crystal, space group, case, method, volume [Å³ per atom], lab value
Ba3YMg8P8O32, #147, -, r2SCAN0, 13.9, -
Mo5Nb, #65, -, r²SCAN, 16.0, -
Pt6MnSb, #123, -, r²SCAN, 15.8, -
CdPd5S, #123, -, r²SCAN, 15.7, -
In3BiTe2, #139, -, r²SCAN, 30.4, -
rocksalt lead sulfide, -, -, r2SCAN+rVV10, 26.3, volume = 26.15 Å³/atom (diffraction)
SnMg15Te8S8, #5, without spin polarization, HSEsol, 27.5, -
InBa2SbTe5, #62, -, r2SCANh, 37.0, "volume = 35.34 Å³/atom (153 K, diffraction)"
PbZrO3, R-3, -, r2SCAN+rVV10, 16.4, "PbZrO3 (Pbam): volume = 14.27 Å³/atom (100 K, diffraction)"
thorium sesquiselenide (Th2Se3), #62, -, r²SCAN, 26.5, -
Ta5N6, P63/mcm, -, r²SCAN, 11.0, volume = 10.92 Å³/atom (diffraction)
Mg8Hg3ZnSe12, P1, -, HSEsol, 26.1, -